SbBr3 (Pnma): theory against experiment

Volume
- lab: 34.31 Å³/atom (diffraction)
- calculated, r2SCAN+rVV10: 33.23 Å³/atom
- calculated, r2SCAN+D3: 34 Å³/atom
- calculated, r2SCAN+D4: 34.52 Å³/atom
- calculated, HSE06+D3: 32.01 Å³/atom